| compound | symmetry | method | remark | net spin moment [μB per atom] | measured |
|---|---|---|---|---|---|
| K3GdF6 | P21/c | r²SCANh | - | 0.70 | - |
| L12 uranium trialuminide | - | r²SCAN0 | in its own antiferromagnetic order | 0.00 | - |
| C14 HfMn2 | P63/mmc | BEEF-vdW | in its own antiferromagnetic order | 0.00 | - |
| cubic Ce3Pd3Bi4 | I-43d | revPBE | in its own antiferromagnetic order | 0.00 | - |
| GdPd3 | Pm-3m | r²SCAN+rVV10 | in its own antiferromagnetic order | 0.00 | saturation moment per atom = 1.75 μB (cubic AuCu3 type, 1.8 K, isothermal magnetisation) |
| CdCl2-type nickelous iodide | - | rVV10 | in its own antiferromagnetic order | 0.00 | - |
| monoclinic BaCuB2O5 | C2 | DFT-LDA | in its own antiferromagnetic order | 0.00 | - |
| Heusler Ru2MnSi | Fm-3m | HSE06+D3 | in its own antiferromagnetic order | 0.00 | - |
| MoI2 | Cmce | RPBE | it relaxed far from the starting structure | 0.00 | - |
| hcp lutecium | - | r²SCAN | - | 0.59 | - |
| Ru2VSi | Fm-3m | rev-vdW-DF2 | in its own antiferromagnetic order | 0.00 | - |
| hexagonal caesium manganese bromide (CsMnBr3) | P63/mmc | r²SCAN+D3 | in its own antiferromagnetic order | 0.00 | - |
| B2 RuGa | Pm-3m | GGA-PBEsol | - | 0.00 | - |
| orthorhombic CePt | Cmcm | RPBE | in its own antiferromagnetic order | 0.00 | - |
| rhombohedral manganese selenophosphate (MnPSe3) | R-3 | PBE+D3 | D3 may have made this false; in its own antiferromagnetic order | 0.00 | - |
| rhombohedral manganese bismuth telluride (Bi2MnTe4) | R-3m | PBE0 | in its own antiferromagnetic order | 0.00 | - |
| Ce7Ni3 | P63mc | r²SCAN+rVV10 | it relaxed far from the starting structure; in its own antiferromagnetic order | 0.00 | - |
| trigonal chromium heminitride (Cr2N) | P-31m | r²SCANh | - | 0.05 | - |
| 9R-barium ruthenium trioxide | R-3m | vdW-DF3-opt2 | in its own antiferromagnetic order | 0.00 | BaRuO3 (3C cubic perovskite, Pm-3m): saturation moment per atom = 0.16 μB |
| orthorhombic GdScS3 | Pnma | HSEsol | in its own antiferromagnetic order | 0.00 | - |
| monoclinic NaCrSi2O6 | C2/c | MS2 | - | 0.30 | - |
| CrS | C2/c | HSE06+D3 | D3 may have made this false; in its own antiferromagnetic order | 0.00 | - |
| ordered scheelite-type bismuth iron molybdate | - | revPBE+D3 | D3 may have made this false; in its own antiferromagnetic order | 0.00 | - |
| B2 TiFe | - | PBE+D3 | - | 0.00 | - |